DFT results

According to PBEsol, CoZnSi [P2$_{1}$/m, #11] (with the lattice vectors of CoAlSi) (remark: without LO-TO splitting) has a highest optical phonon frequency at Γ of 446 1/cm.

According to HSE06, A15 V$_{3}$Ir [Pm$\bar{3}$n, #223] (+1.2% (111) biaxial strain) (remark: without LO-TO splitting) has a highest optical phonon frequency at Γ of 321 1/cm.

Experiment gives unstrained SnS2 (P-3m1) a highest zone-centre phonon of 339 cm⁻¹ (single crystal, room-temperature far-infrared reflectivity). According to r²SCAN+D3(BJ), 1T-tin disulfide ((10$\bar{1}$0)-plane biaxial strain: +1.6%, cell clamped out of plane) (remark: without LO-TO splitting) has a highest optical phonon frequency at Γ of 340 1/cm.

According to PBEsol, CsKPdH$_{2}$ [I4mm, #107] (remark: without LO-TO splitting) has a highest optical phonon frequency at Γ of 1716 1/cm.

At the r2SCAN level, CoNiAgAl [Pmm2, #25] (remark: without LO-TO splitting) shows a highest optical phonon frequency at Γ of 317 1/cm.

In experiments on SiO2 (P3221), the highest zone-centre phonon is 1157 cm⁻¹ (1.5 K, infrared reflectivity fit). According to PBEsol, α-quartz SiO2 [P3221] (remark: without LO-TO splitting) has a highest optical phonon frequency at Γ of 1140 1/cm.

According to r2SCAN, BiGa$_{2}$Al$_{3}$As$_{6}$ [P3m1, #156] (remark: without LO-TO splitting) has a highest optical phonon frequency at Γ of 357 1/cm.

According to PET-OMAD-S+D3(BJ) (machine-learned potential), ordered InP$_{0.8}$Sb$_{0.2}$ [Cm, #8] (remark: without LO-TO splitting) has a highest optical phonon frequency at Γ of 339 1/cm.

According to PBEsol, Heusler FeCo$_{2}$Ga (+0.8% (001) biaxial strain) (remark: without LO-TO splitting) has a highest optical phonon frequency at Γ of 263 1/cm.

According to PBEsol, MgPd$_{2}$Cu [P4/mmm, #123] (remark: without LO-TO splitting) has a highest optical phonon frequency at Γ of 302 1/cm.

According to PBEsol, ZnAl2Se4 [I-42m] (+2% biaxial strain in the (110) plane, other dimensions held) (remark: without LO-TO splitting) has a highest optical phonon frequency at Γ of 395 1/cm.

According to r²SCAN+rVV10, NbWSe$_{2}$Te$_{2}$ [P$\bar{6}$m2, #187] (remark: without LO-TO splitting) has a highest optical phonon frequency at Γ of 289 1/cm.

At the r²SCAN+D4 level, trigonal silver dicyanamide [P3$_{1}$21, #152] (under uniaxial strain of +3% in the [1$\bar{1}$00] direction) (remark: without LO-TO splitting) shows a highest optical phonon frequency at Γ of 2404 1/cm.

According to r2SCAN, InAlPAs [Pmm2, #25] (with the lattice vectors of InGaPAs) (remark: without LO-TO splitting) has a highest optical phonon frequency at Γ of 415 1/cm.

According to MACE-MPA-0 (machine-learned potential), V2MoFe [F-43m] (remark: without LO-TO splitting) has a highest optical phonon frequency at Γ of 242 1/cm.

At the PET-OMAD-S (machine-learned potential) level, In$_{5}$GaAs$_{2}$Bi$_{4}$ [C2, #5] (with the lattice vectors of In$_{5}$GaAs$_{2}$Sb$_{4}$) (remark: without LO-TO splitting) shows a highest optical phonon frequency at Γ of 230 1/cm.